Calculated properties

rev-vdW-DF2 run on PbGe7 (Pmm2) (remark: doubtful: it includes the strain energy of another functional's geometry) finished: ΔE_f = 0.14 eV/atom
GLLB-SC run on orthorhombic Al2AsSb (No. 31), [010] axis strained uniaxially by -4.5% (remark: doubtful) finished: hole conductivity effective mass (directional harmonic mean) = 0.329 m0
GGA-PBEsol run on orthorhombic ruthenium nickel germanide RuNiGe2 (No. 31), under biaxial strain of -2% in the (010) plane finished: theoretical band gap = 0.00 eV
GGA-PBE run on orthorhombic tantalum vanadium carbide Ta2VC3 (No. 71), under biaxial strain of -2.4% in the (001) plane finished: atomic volume = 10.3 Å³ per atom
GGA-PBE run on InAlSb2 (R3m), +1.5% biaxial strain in the (0001) plane, other dimensions held finished: hole conductivity effective mass (directional harmonic mean) = 0.057 m0
MACE-MPA-0 (machine-learned potential) run on hexagonal K-Co-In compound KCo2In9 (No. 191) finished: atomic volume = 24.6 Å³ per atom; vs observed: volume = 23.63 Å³/atom (293 K, diffraction)
GGA-PBEsol run on orthorhombic barium scandium niobium oxide Ba2ScNbO6 (No. 25), under biaxial strain of +2.4% in the (010) plane (remark: doubtful) finished: electron effective mass = 1.08 m0
GGA-PBE run on ZrTiO4 (Pmn21), +1% biaxial strain in the (001) plane (remark: doubtful) finished: hole conductivity effective mass (directional harmonic mean) = 3.073 m0